crystal, symmetry, system, functional, mean atomic volume [A^3/atom], experiment
Ga6PN3Sb2, #8, -, HSE06, 19.0, -
MnVTaTi2, #42, -, MACE-MPA-0 (machine-learned potential), 14.9, -
ZnMgO2, #156, -, rigid-ion Morse (force field), 11.8, -
ScRbO2, P63/mmc, -, PBEsol, 16.3, volume 14.63 Å³/atom (diffraction)
CuSiPS, #160, -, LDA, 17.0, -
barium metatantalate (BaTa2O6), #162, (0001) in-plane biaxial strain of +1.6%, PBEsol, 15.7, -
Ni4Cr, #87, -, OFR2, 10.4, -
manganese mononitride (MnN), #189, -, SevenNet-0 (machine-learned potential), 9.3, -
GaAlCaSr, #216, -, LDA, 25.5, -
AgAuSc, #107, [110] axis strained uniaxially by -1%, HSE12s, 18.5, -
In4PAsSb2, #156, -, HSE06, 30.9, -
Cd5ZnNi4Pd2, #139, -, r2SCAN+rVV10, 14.7, -
AlPd, #59, -, r2SCAN, 14.7, -
Ti2Ru, P-3m1, -, r2SCAN+rVV10, 15.1, -
HgMgTe2, #115, -, SOGGA, 33.6, -
Mg5S4Te, #119, -, SevenNet-0 (machine-learned potential), 25.1, -